Simulation summary

[PBE+D4] (010) barium disulfide surface [C2/c, monoclinic], 9.6 Å film (remark: doubtful: it includes the strain energy of another functional's geometry): surface energy = 0.7 J m-2
[rSCAN] indium bismuthide, film with its surfaces parallel to the (100) planes, about 12 Å thick (remark: doubtful): DOS within ~0.2 eV of E_F = 0.480 states/eV per atom
[r²SCAN] (11-20) InGaAsBi surface [R3m, rhombohedral], 11.0 Å film: ionization potential (IP) = 4.6 eV
[PBEsol] (010) ordered Sb₂S₁.₅Te₁.₅ surface [Cm, monoclinic], 6.1 Å film: surface energy = 0.3 J m-2
[PBE] AgAl [P-6m2]: DOS within ~0.2 eV of E_F = 0.258 states/eV per atom, mean Fermi speed = 9.893 10⁵ m/s
[PBE+D3] Sb2S3 [C2/m], sheet, 2 layers: ionization potential (IP) = 5.7 eV
[PBE] orthorhombic GeS [Pnma], sheet, 3 layers: calculated E_gap = 1.5 eV [expt.: GeS (Pnma): band gap 1.6 eV (nanostructure, 60 layers, absorption edge)]
[PBE] GeSi₁₁ [P3m1, trigonal]: calculated widest gap in the density of states around E_F = 0.334 eV, calculated occupied-unoccupied gap = 0.334 eV